Computed values

Formula & Symmetry & Case & Theory & Result & lab value \\
\hline
GaSb & P4$_{2}$/mnm & - & HISS & lowest ω$_{opt}$(Γ) (< 0 if imaginary) 17.12 cm-1 & - \\
perovskite KMgF3 & Pm-3m & - & r²SCAN & lowest ω$_{opt}$(Γ) (< 0 if imaginary) 165.6 cm-1; directionally averaged lattice thermal conductivity κ$_{L}$ at 300 K 7.768 W/(m K); isotropic average of the lattice thermal conductivity tensor at 300 K in the absence of isotopic disorder 7.840 W/(m K) & thermal conductivity = 10 W/(m K) (295 K) \\
VMoSiGe & Pmm2 & - & PET-OMAD-S (machine-learned potential) & lowest ω$_{opt}$(Γ) (< 0 if imaginary) 80.46 cm-1 & - \\
HfFe$_{4}$Pd & F$\bar{4}$3m & under +4.5% shear between [110] and [001] & r²SCAN & lowest ω$_{opt}$(Γ) (< 0 if imaginary) 112.6 cm-1 & - \\